Calculated properties

According to PBE+U, RuNbO<sub>4</sub> in Cmmm, no. 65 has a volume per atom of 11.5 A^3/atom. According to PBE, Cr<sub>2</sub>YLaO<sub>6</sub> in R3, no. 146 has a computed lowest direct bandgap of 1.516 eV. At the PBE level, NaBS2 in R3m shows a ρ of 2.253 g cm⁻³, an average nearest-neighbor distance of 2.059 Å, a unit-cell edge length a of 3.449 Å, a unit cell dimension c of 21.02 Å and a mean Na-site bond distance (CN = 4) of 2.632 Å. According to PBE, Ge3Si13 in Cm (-1% uniaxial strain along [100]) has a volume per atom of 20.9 A^3/atom. According to PBE, AlCdZr<sub>4</sub>C<sub>2</sub> in P-6m2, no. 187 (+1.5% equibiaxial strain in (0001), other strain components zero) has an average nearest-neighbor distance of 2.523 Å, a shortest Cd–X distance (X in the first shell) of 3.249 Å and a longest Cd–X distance (X = first-shell neighbor) of 3.371 Å. According to PBEsol, Bi<sub>2</sub>Al<sub>2</sub>Li<sub>3</sub> in C2/m, no. 12 (-0.8% equibiaxial strain in (100)) has a longest Bi–X distance (X = first-shell neighbor) of 2.972 Å and a strain perpendicular to the (100) plane of 0.676 %. According to PBEsol, LiI in P63mc has an average electron effective mass of 0.33 m₀. According to PBE, ordered SrZr<sub>0.5</sub>Ti<sub>0.5</sub>O<sub>3</sub> in Amm2, no. 38 (initial space group Cm) has a ΔE relative to Amm2 of 0.00 meV/atom. At the r²SCAN level, WNb<sub>3</sub>O<sub>8</sub> in Cmmm, no. 65 (at p = 6 GPa) shows a volume per atom of 11.4 A^3/atom. According to PBEsol, Pt5Pd3Si8 in Pm (+1% uniaxial strain along [001]) has a volume per atom of 14.8 A^3/atom. At the r²SCAN level, VNaO<sub>2</sub> in C2/m, no. 12 shows a magnetic moment of 0.00 Bohr magnetons per atom. According to r²SCAN, tetragonal perovskite VPbO<sub>3</sub> has a volume per atom of 13.6 A^3/atom. Experimentally, it has a volume of 13.53 Å³/atom (300 K, diffraction). According to Stillinger-Weber (force field), hexagonal zinc telluride in P6<sub>3</sub>mc, no. 186 has a volume per atom of 28.4 A^3/atom. Experimentally, it has a volume of 27.59 Å³/atom (diffraction). According to PBEsol, SnPbS2 in P4/mmm (+1.5% shear strain between [110] and [001]) (remark: without LO-TO splitting) has a highest-frequency Γ mode without LO–TO splitting of 145 cm^-1. At the LDA level, manganese(II) chloride in C2/m, no. 12 (+1.2% equibiaxial strain in (001)) shows a computed VBM–CBM gap of 1.49 eV. At the PBE level, TaPF in Cmmm, no. 65 (remark: doubtful: it includes the strain energy of another functional's geometry) shows a heat of formation of -1.02 eV/atom.